Calculated properties

HgCd3Mg2S6 (space group Cm), arsenic replacing sulfur (next to 3 Cd and 1 Mg), 1 out of 18 by r2SCAN+rVV10 => net spin magnetic moment per cell 1 Bohr magnetons, largest single-site spin moment (m_max) 0.335 Bohr magnetons
Zr2Sc2O7(010) slab (space group C2/m), slab thickness = 4.4 Å by LDA => calculated band gap 3.4 eV
ZnIn2S4 (space group P-42m) by HSE06 => volume 24 Å³/atom [expt.: ZnIn2S4 (R3m): volume 22.65 Å³/atom (diffraction)]
L12 SnNi3, lutetium replacing tin, 1 out of 8 by optB86b-vdW => density of states within about 0.4 eV of the Fermi energy 0.885 states/eV per atom
Ga8PAs7 (space group Pmm2), neutral arsenic-on-gallium antisite defect (site 5 of 5), calculated in a cell of 32 atoms by r2SCAN => mean radial displacement of the defect's first coordination shell (positive outward) 0.134 Å, largest host-atom relaxation distance 0.157 Å
Au2GeBi2(010) slab (space group P-1), slab thickness = 18.0 Å by r2SCAN => surface formation energy 0.5 J/m2
Mo3TaSe4Te4 (space group P1), neutral tellurium-on-selenium antisite defect (site 2 of 4), calculated in a cell of 24 atoms by HSE06 => density of states within about 0.4 eV of the Fermi energy 0.172 states/eV per atom
Hg4STe3 (space group R3m), indium replacing mercury (site 4 of 4), 1 out of 16 by WC (remark: doubtful: it includes the strain energy of another functional's geometry) => substitution energy E_sub -0.2 eV
Sc4RhPd2Ag (space group R-3m) by SevenNet-0 (machine-learned potential) => C44 8.01 GPa, ν_H 0.454, longitudinal sound speed in the polycrystalline material 4.106 km s⁻¹, transverse sound velocity v_t of the polycrystalline aggregate 1.195 km s⁻¹, θ_D from the mean sound velocity 153.6 K
PtCdGe (space group Pnma) by OFR2 (remark: doubtful: it includes the strain energy of another functional's geometry) => formation enthalpy -0.3 eV/atom
Ir2NiCu2Al5 (space group Amm2), Cd substituting for Al (next to 6 Al, 6 Cu and 2 Ni), 1 in 20 by r2SCAN => substitution energy E_sub 0.9 eV
Al2NiSr(11-20) slab (space group R-3m), slab thickness = 8.3 Å by HSE06 (remark: doubtful: it includes the strain energy of another functional's geometry) => surface formation energy 1.1 J/m2
NiMn2Sr3O9 (space group P-3m1) by vdW-DF2 => density of states within about 0.4 eV of the Fermi energy 0.631 states/eV per atom, spin polarization near the Fermi level 63.23 %, largest single-site spin moment (m_max) 2.446 Bohr magnetons
Hf2Ta3Nb3C8 (space group C2/m) by r2SCAN+SOC (remark: doubtful: it includes the strain energy of another functional's geometry) => formation enthalpy -0.8 eV/atom
Sc4CNSe2 (space group P2/m), titanium replacing scandium (next to 2 C and 1 N), 1 out of 16 by PBEsol+DMFT => max. long-lived d moment (PM state) 0.218 Bohr magnetons, maximum equal-time d-shell moment 1.543 Bohr magnetons
tin disulfide (SnS2) (space group I4_1/amd) by GW (G0W0 from HSE06) => calculated maximum gap around the Fermi energy 2.353 eV, calculated gap between the highest occupied and lowest unoccupied levels 2.353 eV [expt.: SnS2 (P-3m1): band gap 2.2 eV (298 K, direct)]